DFT results

- ordered Cd0.5Hg0.5S, (11-20) thin film, film thickness ~8 Å, {110}-oriented with respect to the parent cubic axes: HSE06@PBE theoretical band-gap energy 1.92 eV
- ordered Ga0.25Al0.75N (P3m1), Fe_Ga, sublattice concentration 1/4: PW91 total spin moment per cell 5 Bohr magnetons, largest atomic spin magnetic moment 3.654 Bohr magnetons
- PdNiGe (P4/nmm), neutral Ge vacancy, 24-atom cell: PW91 average DOS within approximately ±0.4 eV of the Fermi level 0.399 states/eV per atom
- spinel FeCr2S4, V_Fe^0, 28-atom supercell: r2SCAN average DOS within approximately ±0.4 eV of the Fermi level 0.215 states/eV per atom, spin polarization ratio near the Fermi energy 95.61 %, total spin moment per cell 10 Bohr magnetons, largest atomic spin magnetic moment 3.504 Bohr magnetons
- FePd3 (Pmmm): MACE-MPA-0 (machine-learned potential) ΔHf -0.08 eV atom⁻¹; vs experiment: FePd3 (Pm-3m): formation enthalpy -63.99 kJ/mol, or -0.1658 eV/atom (high-temperature direct synthesis calorimetry)
- zinc-blende AlAs, (110) slab, t_film = 4.0 Å: r2SCAN conduction band minimum below the vacuum level 3.62 eV; vs experiment: AlAs (F-43m): electron affinity 3.5 eV (300 K)
- CaCo2As2, (101) film, about 7 Å thick (on the ordered crystal's own axes), with Sb for the outermost As: PBEsol mean NN distance 2.420 angstrom, vertical height h between the lowest and highest atoms 7.044 angstrom, dNN between a substituted site and the rest of the film 2.373 angstrom
- Ga5AlAs6 (P3m1), In_Ga (site 3 of 5), sublattice concentration 1/20: HSE06@PBE theoretical largest spacing between adjacent energy levels near the Fermi level 1.200 eV, theoretical E_gap (HOMO-LUMO) 1.200 eV
- FeNiB2 (Pmn21), (010) slab, t_film = 10.4 Å: PBE (remark: doubtful) E_vac − EF 4.46 eV
- MoSeTe (C2/m): PBE+D3(BJ) avg. interlayer spacing 6.668 angstrom
- In5Ga3Al2Sb10 (Pm): PBE ΔHf -0.12 eV atom⁻¹
- wurtzite MgTe (P63mc), (10-10) surface, 11.9 Å film: HSE06@PBE conduction band minimum below the vacuum level 3.04 eV
- ordered Sn0.25Si0.25Ge0.5 (R3m): PBE (remark: doubtful) average DOS within approximately ±0.2 eV of the Fermi level 0.046 states/eV per atom
- PdAg3 (P-6m2), (11-20) slab, t_film = 4.2 Å: r2SCAN mean NN distance 2.763 angstrom, extent of the slab's atomic coordinates along the surface normal 2.809 angstrom, shortest nearest-neighbor distance 2.586 angstrom
- As2Se3 (P21/c), sheet, 1 layer: PBE+D3(BJ) ionization energy 5.24 eV
- ordered In0.4Ga0.4Al0.2As (Cm): PBEsol ΔHf -0.28 eV atom⁻¹
- ordered W0.5Mo0.5S2 (P-6m2), Nb_W, sublattice concentration 1/4: LDA theoretical largest spacing between adjacent energy levels near the Fermi level 0.315 eV, theoretical E_gap (HOMO-LUMO) 0.000 eV; vs experiment: undoped W0.5Mo0.5S2 (alloy, P63/mmc): band gap 1.4 eV (photoluminescence at ambient conditions)
- Mg2Zn (I4/mmm), (101) surface, 12.4 Å film: PBE (remark: doubtful) average DOS within approximately ±0.2 eV of the Fermi level 0.422 states/eV per atom
- Zn3PbSn2As5P (I212121): PBE ΔHf -0.13 eV atom⁻¹
- In4AlP2As3 (R3m), (11-20) surface, 6.4 Å film: PBE conduction band minimum below the vacuum level 4.51 eV
- IrNiGe2 (Pmn21): MACE-MPA-0 (machine-learned potential) K0 150 GPa
- GaAl6SiAs8 (Pmm2), well-separated dopants: PBEsol d_min(Si–Si) 5.615 angstrom
- ordered Ga0.75Al0.25N (Cm), (010) slab, t_film = 8.0 Å: WC (remark: doubtful: it includes the strain energy of another functional's geometry) E_surf 2.05 J/m2
- Ga6As2Sb3P (Cm): MACE-MPA-0+D3(BJ) (machine-learned potential) K0 65 GPa
- NiPS3, sheet: HSE06 (remark: not the ground state) largest atomic spin magnetic moment 1.555 Bohr magnetons
- NaGdSSe (R3m): SevenNet-0 (machine-learned potential) (remark: without LO-TO splitting) maximum zone-center phonon frequency (no LO-TO splitting) 228 cm^-1
- scheelite-type RbTcO4, (001) slab, t_film = 6.5 Å: LDA conduction band minimum below the vacuum level 4.09 eV
- Co2Cu (P2/m), (001) surface, 18.2 Å film: r²SCAN+rVV10 average DOS within approximately ±0.2 eV of the Fermi level 0.655 states/eV per atom, spin polarization ratio near the Fermi energy -56.50 %, largest atomic spin magnetic moment 1.967 Bohr magnetons
- AuSn, (10-10) thin film, about 12 Å thick, with silver in place of the outermost tin: PBE (remark: doubtful) E_vac − EF 4.52 eV
- ordered HfTe0.5Se1.5 (P-3m1), 2D sheet, 1 ML: r²SCAN+rVV10 conduction band minimum below the vacuum level 5.07 eV
- Sr2CoReO6 (I4/m): PBE largest atomic spin magnetic moment 2.340 Bohr magnetons
- defect chalcopyrite ZnGa2S4, Cd_Zn, sublattice concentration 1/5: PBEsol substitution energy E_sub 0.44 eV